First-principles data

Formula & Space group & System & Functional & Result & experimental value \\
\hline
ZrMoSi$_{4}$ & P2, #3 & +0.8% [001] uniaxial strain & revTPSS & density of states within about 0.4 eV of the Fermi level 0.312 states/eV per atom & - \\
CaPbTi$_{2}$O$_{6}$ & I4mm, #107 & - & GGA-PBE & hole mass (harmonic mean over directions) 0.809 m_e & - \\
TiSi2-type TiGe$_{2}$ & - & - & PET-OMat-S (machine-learned potential) & volume 16.2 Å³ per atom & volume = 15.97 Å³/atom (diffraction) \\
α-Li$_{3}$Sb & - & - & PBE+D3(BJ) & electron effective mass 0.25 electron masses & - \\